* (110)-oriented zinc-blende InP surface, 16.8-Å-thick slab: PBEsol+D3(BJ) ionization energy 5.19 eV; vs measured: ionisation energy = 5.69 eV (zincblende, (110) face, 300 K, photoemission)
* (0001)-oriented beta-Si3N4 surface, 7.3-Å-thick slab: PBEsol ionization energy 5.82 eV
* Sn3S2Te2Se2, sheet: PBEsol (remark: doubtful) ionization energy 5.74 eV
* scotlandite (PbSO3), (010) face, 10.8-Å-thick slab: LAK ionization energy 6.39 eV
* InGaAlAs3 (Imm2), (010) surface, 6.2 Å film: PBE0@PBE ionization energy 5.76 eV
* (11-20)-oriented ordered Cd0.2Zn0.8Se surface (R3m, #160), 4.1-Å-thick slab: r2SCAN ionization energy 6.11 eV
* (11-20)-oriented Ge2Si surface (P3m1, #156), 7.9 Å slab, dangling bonds saturated with H: PBEsol ionization energy 4.51 eV
* TaSeSI2, atomically thin sheet: PBE ionization energy 5.04 eV
* NaSbSeTe (Pmn21), sheet, 1 layer: PBE+D3(BJ) ionization energy 4.66 eV
* Sb2O2BrI (P4mm, #99), atomically thin sheet, layer count 2: RPBE+D3 (remark: doubtful) ionization energy 6.78 eV
* (110)-oriented B1 CaSe surface, 12.5-Å-thick slab: LDA ionization energy 4.46 eV
* MoO3-II (P21/m), sheet, 2 layers: HSEsol ionization energy 9.62 eV; vs measured: MoO3 (Pnma): ionisation energy = 9.5 eV
* (11-20)-oriented GaAlNP surface (R3m, #160), 3.5-Å-thick slab: WC ionization energy 5.89 eV
* beta-GaSe (P6_3/mmc, #194), atomically thin sheet, 1L nanosheet: r2SCAN+D3(BJ) ionization energy 6.15 eV; vs measured: GaSe (P-6m2): ionisation energy = 5.4 eV (ultraviolet photoemission in ultrahigh vacuum)
* (11-20)-oriented ordered ZnSe0.5Te0.5 surface (P3m1, #156), 4.2-Å-thick slab: r2SCAN+D3(BJ) ionization energy 6.04 eV
* ordered GaTe0.5Se0.5, atomically thin sheet: PBE (remark: doubtful) ionization energy 5.21 eV